At the r2SCANh level, brownmillerite Sr2Co2O5 (Ima2, #46) (remark: in its own antiferromagnetic order) shows a net magnetic moment μ of 0.00 μB per atom. When MgWO4 (P2/c) is measured, the bulk modulus is 144 GPa (single crystal, high-pressure single-crystal diffraction of Macavei and Schulz). At the PBE+D3 level, monoclinic magnesium tungstate shows a compression modulus of 141 GPa. In the lab, CuGaTe2 (I-42d) shows a formation enthalpy of -168.2 kJ/mol, or -0.4358 eV/atom. At the SCAN level, chalcopyrite copper gallium telluride shows a ΔEf of -0.28 eV/atom. According to LDA, Nb4AlC3 (P63/mmc) has a C33 of 372 GPa, a C44 of 176 GPa and a C66 of 163 GPa.